First-principles data

KNbSe$_3$ (space group R3m) was studied in GW (G0W0@LDA), where its calculated smallest direct gap equals 1.315 eV.

Ti$_2$WVSi$_4$ (space group Pmmm) was studied in r²SCAN, where its density equals 6.545 g/cm³, its mean distance to the nearest neighbour equals 2.515 Å, its lattice constant a equals 3.443 Å, its lattice constant b equals 4.410 Å, its lattice constant c equals 7.400 Å and its mean distance from the W site to its 12 nearest neighbours equals 2.750 Å.

Ba$_2$SrTi$_3$O$_9$ (space group Cmmm) (-2.25% uniaxial strain along [001], other dimensions held) was studied in PBE, where its calculated band gap equals 1.8 eV.

TiTa$_3$N$_4$ (space group R$\bar{3}$m) (at 2 GPa) was studied in PBE, where its density of states within about 0.2 eV of the Fermi level equals 0.443 states/eV per atom.

Within PBE, InGaAlN$_3$ (space group Cm) is found to have a volume of 13 Å³ per atom.

Within PBE+D3(BJ), ScAsSe$_2$Te$_2$ (space group P$\bar{6}$m2) (on the lattice of ScPSe2Te2) is found to have a density of states within about 0.2 eV of the Fermi level of 0.668 states/eV per atom.

Within PBEsol, NaLiS (space group P6$_3$/mmc) (remark: without LO-TO splitting) is found to have a highest zone-center phonon of 444 cm⁻¹.

yttrium diboride (space group P6/mmm) (on the lattice of ScB2) was studied in PET-OMAD-S (machine-learned potential), where its elastic constant C44 equals 272.9 GPa, its Poisson's ratio (Hill average) equals 0.214, its longitudinal speed of sound in a polycrystal equals 9.211 km/s, its transverse speed of sound in a polycrystal equals 5.555 km/s and its elastic Debye temperature equals 853.7 K.

Within PBE, FePtPdNi (space group Pmmm) (-1% uniaxial strain along [010]) is found to have a magnetic moment of 1.2 μB per atom.

h-boron nitride (space group P6$_3$/mmc) (at 3 GPa) was studied in GFN1-xTB (tight binding), where its volume equals 8 Å³ per atom. Measurements on BN (P63/mmc) at ambient pressure find a volume of 9.04 Å³/atom (diffraction).

Within rSCAN, SrAl$_2$SnO$_6$ (space group P$\bar{3}$m1) (remark: doubtful: it includes the strain energy of another functional's geometry) is found to have a formation energy of -2.6 eV per atom.

Within r²SCAN, Hf$_2$Nb$_2$Mo$_2$C$_5$ (space group Cm) (+1.6% biaxial strain in the (001) plane) is found to have a lattice constant a of 5.632 Å, a lattice constant b of 9.534 Å, a lattice constant c of 5.502 Å, a density of 9.561 g/cm³, a mean distance to the nearest neighbour of 2.125 Å and a shortest distance from Nb to its first shell of neighbours of 2.105 Å.

Within PBE, BaSr$_2$Ti$_2$SnO$_9$ (space group P3m1) (+3% biaxial strain in the (11-20) plane, other dimensions held) (remark: doubtful) is found to have a hole mass (harmonic mean over directions) of 1.321 m_e.

Within PET-MAD-S 1.6 (machine-learned potential), K2AgVS4 (space group Fddd) is found to have a volume of 26 Å³ per atom. Experiment gives it a volume of 26.18 Å³/atom (diffraction).

ordered Cd$_{0.25}$Mg$_{0.5}$Zn$_{0.25}$S$_{0.75}$Se$_{0.25}$ (space group Cm) (-2.4% biaxial strain in the (001) plane) was studied in r²SCAN, where its calculated band gap equals 2.6 eV.

Within r²SCAN+rVV10, CoAgInSb (space group Pmn2$_1$) is found to have a magnetic moment of 0.3 μB per atom.

Within PBE, a two-dimensional (2D) nanosheet of ordered NbMoS$_{2.5}$Se$_{1.5}$ (+3% biaxial strain in its plane) is found to have a work function of 5.8 eV.

PtNiGeSi (space group P4mm) was studied in PBE (remark: doubtful), where its density of states within about 0.2 eV of the Fermi level equals 0.228 states/eV per atom.

tetragonal hafnium oxide (-1% biaxial strain in the (001) plane) was studied in PET-MAD-S 1.6+D3(BJ) (machine-learned potential), where its volume equals 11 Å³ per atom. In the lab, unstrained HfO2 (P21/c) shows a volume of 11.53 Å³/atom (diffraction).

InScO3 (space group P63/mmc) (on the lattice of InGaO3) was studied in MACE-MPA-0+D3(BJ) (machine-learned potential) (remark: without LO-TO splitting), where its highest zone-center phonon equals 685 cm⁻¹.

AuPdIn$_8$ (space group C222) was studied in PBEsol, where its lowest optical phonon at the zone centre (negative if imaginary) equals 31.75 cm⁻¹.

A two-dimensional (2D) nanosheet of BiSbSe$_3$ (+1.2% biaxial strain in its plane) was studied in PBEsol (remark: without LO-TO splitting), where its highest zone-center phonon equals 194 cm⁻¹.

Within PBEsol, ordered Sc$_{0.5}$In$_{0.5}$N (space group Imma) is found to have a bulk modulus of 195 GPa.

Within rSCAN, Ag3As (space group P63/mmc) is found to have a formation energy of 0.1 eV per atom.